- chalcopyrite CuGaTe₂: r2SCAN lattice constant a 6.032 Å, lattice constant c 12.018 Å; vs experiment: a = 5.99 Å (chalcopyrite, X-ray diffraction)
- Heusler Co2TiAl in Fm-3m: r2SCAN lattice constant a 5.817 Å; vs experiment: a = 5.846 Å (L21 Heusler, polycrystal, X-ray Debye-Scherrer)
- skutterudite LaRu₄Sb₁₂: LAK lattice constant a 9.500 Å; vs experiment: a = 9.277 Å (single crystal)
- Bi₅CsTi₃ in P6/mmm, no. 191: r²SCAN+D4 lattice constant a 5.788 Å, lattice constant c 9.565 Å
- L21 InPd₂Ti: B3LYP lattice constant a 6.501 Å; vs experiment: a = 6.365 Å
- LaCoGe3 in I4mm: PBEsol lattice constant a 4.302 Å, lattice constant c 9.786 Å; vs experiment: a = 4.351, c = 9.872 Å (tetragonal BaNiSn3 type, 300 K, powder X-ray diffraction)
- Lu₅Sn₃ in P6₃/mcm, no. 193: OFR2 lattice constant a 8.655 Å, lattice constant c 6.308 Å
- Ba₅In₄S₇Te₄ in Imm2, no. 44: r²SCANh lattice constant a 4.404 Å, lattice constant b 39.444 Å, lattice constant c 7.423 Å; vs experiment: a = 4.376, b = 39.11, c = 7.345 Å (293 K, diffraction, on the paper's own axes)
- Ga₃Rh in P4₂/mnm, no. 136: optB88-vdW lattice constant a 6.554 Å, lattice constant c 6.708 Å; vs experiment: a = 6.481, c = 6.527 Å (powder XRD)
- Ir3Ge7-type Mo₃Sb₇: RPBE lattice constant a 9.721 Å; vs experiment: a = 9.569 Å (cubic Ir3Ge7-type, 300 K, powder X-ray diffraction)
- LaTe₃ in Cmcm, no. 63: r²SCANh lattice constant a 4.446 Å, lattice constant b 27.066 Å, lattice constant c 4.416 Å; vs experiment: a = 4.392, b = 26.245, c = 4.417 Å (powder XRD, on the paper's own axes)
- CsLu₇Se₁₁ in Cmce, no. 64: vdW-DF3-opt2 lattice constant a 15.805 Å, lattice constant b 13.818 Å, lattice constant c 19.450 Å; vs experiment: a = 15.849, b = 13.858, c = 19.509 Å (293 K, diffraction, on the paper's own axes)
- Cu3Au-type HfRh₃: vdW-DF2 lattice constant a 4.046 Å; vs experiment: a = 3.911 Å (Cu3Au type)
- L21 AlNi₂Zr: r²SCAN+D4 lattice constant a 6.070 Å; vs experiment: a = 6.123 Å (Cu2MnAl type)
- Mn₂Nb Laves phase: r2SCAN lattice constant a 5.033 Å, lattice constant c 8.052 Å; vs experiment: a = 4.891, c = 7.969 Å (MgZn2 type (C14))
- α-AlF₆Na₃: r²SCAN+D3 lattice constant a 5.320 Å, lattice constant b 5.561 Å, lattice constant c 9.292 Å, cell angle β 124.51 degrees; vs experiment: a = 5.414 Å (monoclinic alpha phase, 295 K, P21/n setting, diffraction, on the paper's own axes)
- LiO₄Ti₂ spinel: rVV10 lattice constant a 8.457 Å; vs experiment: a = 8.403 Å (normal spinel, powder x-ray diffraction)
- L12 CoPt₃: PBE0 lattice constant a 3.886 Å; vs experiment: a = 3.831 Å (ordered Cu3Au type)
- AlVTe2O8 in P21/c: PBE0 lattice constant a 8.222 Å, lattice constant b 4.836 Å, lattice constant c 17.659 Å, cell angle β 112.31 degrees; vs experiment: a = 7.935 Å (298 K, X-ray diffraction, on the paper's own axes)
- spinel MoNa₂O₄: r²SCAN+D3 lattice constant a 9.012 Å; vs experiment: a = 9.109 Å (298 K, diffraction)
- ErAu in Pm-3m: HSE06 lattice constant a 3.554 Å; vs experiment: a = 3.535 Å (CsCl type, 298 K)
- NbRh3 in Pm-3m: r²SCANh lattice constant a 3.853 Å; vs experiment: a = 3.865 Å (L1_2)
- B2 HoRh: OFR2 lattice constant a 3.365 Å; vs experiment: a = 3.377 Å (diffraction)
- alpha-Cl₆W: PBE lattice constant a 6.887 Å, lattice constant c 18.127 Å; vs experiment: a = 6.088, c = 16.68 Å (α)